| Crystal | Symmetry | Functional | Result | measured |
|---|---|---|---|---|
| BaNd2S4 | Pnma | r²SCAN with independent particles and HSE06's gap, at long wavelengths | Δn(ω→0) in the IPA 0.025; independent-particle refractive index in the long-wavelength limit 2.39 | - |
| Cu2BeSiTe4 | I-42m | r²SCAN with independent particles and HSE06's gap, at long wavelengths | Δn(ω→0) in the IPA 0.091; independent-particle refractive index in the long-wavelength limit 3.06 | - |
| MgHgO2 | R-3m | r²SCAN with independent particles and HSE06's gap, at long wavelengths | Δn(ω→0) in the IPA 0.348; independent-particle refractive index in the long-wavelength limit 2.18 | - |
| SbSiTe3 | R-3 | r²SCAN with independent particles and HSE06's gap, at long wavelengths | Δn(ω→0) in the IPA 0.611; independent-particle refractive index in the long-wavelength limit 3.69 | - |
| α-cristobalite GeO2 | - | r²SCAN with independent particles and HSE06's gap, at long wavelengths | Δn(ω→0) in the IPA 0.031; independent-particle refractive index in the long-wavelength limit 1.64 | GeO2 (amorphous): refractive index 1.607 (at 589 nm); GeO2 (hexagonal, P3121): size of the birefringence 0.04 |
| CuP2 | P2_1/c | r²SCAN with independent particles and HSE06's gap, at long wavelengths | Δn(ω→0) in the IPA 0.125; independent-particle refractive index in the long-wavelength limit 3.63 | - |
| La3YO6 | R-3 | r²SCAN with independent particles and HSE06's gap, at long wavelengths | Δn(ω→0) in the IPA 0.009; independent-particle refractive index in the long-wavelength limit 1.93 | - |
| stannite Cu2CdGeSe4 | I-42m | r²SCAN with independent particles and HSE06's gap, at long wavelengths | Δn(ω→0) in the IPA 0.144; independent-particle refractive index in the long-wavelength limit 3.02 | - |
| CsMnH3 | R-3m | r²SCAN with independent particles and HSE06's gap, at long wavelengths | Δn(ω→0) in the IPA 0.267; independent-particle refractive index in the long-wavelength limit 2.03 | - |
| MgZn3S4 | P-43m | r²SCAN with independent particles and HSE06's gap, at long wavelengths | Δn(ω→0) in the IPA 0.000; independent-particle refractive index in the long-wavelength limit 2.20 | - |
| BiO2 | C2/c | r²SCAN with independent particles and HSE06's gap, at long wavelengths | Δn(ω→0) in the IPA 0.179; independent-particle refractive index in the long-wavelength limit 2.36 | - |
| chalcopyrite AgAlTe2 | - | r²SCAN with independent particles and HSE06's gap, at long wavelengths | Δn(ω→0) in the IPA 0.028; independent-particle refractive index in the long-wavelength limit 2.70 | - |
| monoclinic As2Te3 | - | an independent-particle absorption spectrum (r²SCAN+rVV10, shifted to G0W0's gap) | Δn(ω→0) in the IPA 1.426; variation of the optical absorption onset with polarisation 0.20 eV; independent-particle refractive index in the long-wavelength limit 5.44; independent-particle electronic dielectric constant 29.63; photovoltaic efficiency limit for an absorber thickness of 100 nm 20.7 %; calculated absorption onset relative to the band gap 0.10 eV | As2Te3 (phase not stated): refractive index 3.8 (film, wavelength 1-8 um) |
| orthorhombic Ca2Si | - | an independent-particle absorption spectrum (r²SCAN, shifted to HSE06's gap) | Δn(ω→0) in the IPA 0.104; variation of the optical absorption onset with polarisation 0.46 eV; independent-particle refractive index in the long-wavelength limit 3.58; independent-particle electronic dielectric constant 12.85; photovoltaic efficiency limit for an absorber thickness of 50 nm 6.9 %; calculated absorption onset relative to the band gap 0.56 eV | Ca2Si (Pnma): refractive index 3.53 (film, transmission and reflection spectra) |
| GaAlN2 | Pmc2_1 | r²SCAN with independent particles and HSE06's gap, at long wavelengths | Δn(ω→0) in the IPA 0.031; independent-particle refractive index in the long-wavelength limit 2.10 | - |
| Si2BP | P222_1 | r²SCAN with independent particles and G0W0's gap, at long wavelengths | Δn(ω→0) in the IPA 0.042; independent-particle refractive index in the long-wavelength limit 3.25 | - |